Calculated properties

- Pb3SnO (Pm-3m): PBE incompressibility 53 GPa
- NiO (Fm-3m): optB88-vdW (remark: doubtful) incompressibility 214 GPa [expt.: bulk modulus 205 GPa (bunsenite, single crystal, 298 K, adiabatic)]
- B2 AlRu: optB88-vdW incompressibility 199 GPa [expt.: bulk modulus 208 GPa]
- Al4CoFe2Rh (P4/mmm): SevenNet-l3i5 (machine-learned potential) incompressibility 209 GPa
- AgCu2Pt (P2/m): EAM (force field) incompressibility 127 GPa
- Heusler GeLiPd2: r²SCAN incompressibility 134 GPa
- NiSi4Zr (R-3m): PET-OMat-S (machine-learned potential) incompressibility 121 GPa
- B2 AlCo (Pm-3m): r2SCAN+rVV10 incompressibility 203 GPa [expt.: bulk modulus 162 GPa]